DFT results

r²SCAN+rVV10 gives CdCl6KPd [No. 5] a magnetic moment of 0.00 μB per atom.

r2SCAN gives B2Ir5MnZn2 [No. 127] a magnetic moment of 0.00 μB per atom.

r²SCAN+U predicts that CdCuO6Se2 [No. 14] has a magnetic moment of 0.10 μB per atom.

r2SCAN predicts that Fe2NiSi [I4/mmm] has a magnetic moment of 1.28 μB per atom. Experiment gives Fe2NiSi (inverse Heusler, Hg2CuTi type, F-43m) a saturation moment per atom of 1.025 μB (SQUID magnetometry).

r2SCAN predicts that CuFeZr2 [No. 123] has a magnetic moment of 0.07 μB per atom.

r2SCAN predicts that InO12Ru2Sr6 [No. 12] has a magnetic moment of 0.24 μB per atom.

r2SCAN gives Au2Eu2Sn5 [No. 11] a magnetic moment of 0.00 μB per atom.

r2SCAN predicts that La3Zn2Ga [Cmmm] has a magnetic moment of 0.00 μB per atom.

r²SCAN+U gives MgNi4O9 [No. 13] a magnetic moment of 0.57 μB per atom.

r2SCAN predicts that Mn2S4Ti [No. 12] has a magnetic moment of 0.00 μB per atom.

r2SCAN gives Br2NpO6Pu [No. 12] a magnetic moment of 0.22 μB per atom.

r2SCAN gives GdO4Pu [No. 141] a magnetic moment of 1.67 μB per atom.

r²SCAN+U gives BiCrNbO6 [No. 35] a magnetic moment of 0.00 μB per atom.

r²SCAN+U predicts that CuNiFeF6 [P42nm] has a magnetic moment of 0.33 μB per atom.

r2SCAN gives Rb4IrO6 [R-3c] a magnetic moment of 0.09 μB per atom.

r²SCAN+U+rVV10 gives ordered CuBr0.5Cl1.5 [No. 12] a magnetic moment of 0.00 μB per atom.

r2SCAN gives Ge2Hf6Mn [No. 189] a magnetic moment of 0.29 μB per atom.

r2SCAN gives HO2Pu [No. 11] a magnetic moment of 0.00 μB per atom.

r2SCAN gives CoGa4Ir5 [No. 123] a magnetic moment of 0.27 μB per atom.

r2SCAN gives MgNiPd6 [No. 123] a magnetic moment of 0.28 μB per atom.

r²SCAN+U predicts that double perovskite CoLa2MnO6 [No. 14] has a magnetic moment of 0.60 μB per atom. Measurements on it find a saturation moment per atom of 0.568 μB (powder, 5 K, vibrating-sample magnetometry at 5 T).

r2SCAN gives Yb4As3 [I-43d] a magnetic moment of 0.14 μB per atom.

r2SCAN gives YHfCo2 [P4/mmm] a magnetic moment of 0.33 μB per atom.

r²SCAN+U gives Mn3O4 [No. 12] a magnetic moment of 0.00 μB per atom. In the lab, Mn3O4 (spinel) shows a saturation moment per atom of 0.264 μB.

r²SCAN+rVV10 predicts that Cl11NRe2S2 [No. 15] has a magnetic moment of 0.00 μB per atom.

r2SCAN predicts that FeHfRuSc [No. 216] has a magnetic moment of 0.00 μB per atom.

r²SCAN+U predicts that AlF6FeTl [No. 5] has a magnetic moment of 0.44 μB per atom.

r2SCAN gives Co5NiPt6 [Immm] a magnetic moment of 1.13 μB per atom.

r2SCAN gives CdF8Na2Tl [No. 47] a magnetic moment of 0.08 μB per atom.

r2SCAN predicts that NbFeRhIr [I-4m2] has a magnetic moment of 0.00 μB per atom.

r2SCAN predicts that Nb3MnRh4 [Pmma] has a magnetic moment of 0.00 μB per atom.

r²SCAN+U gives EuNpO8P2 [No. 2] a magnetic moment of 0.83 μB per atom.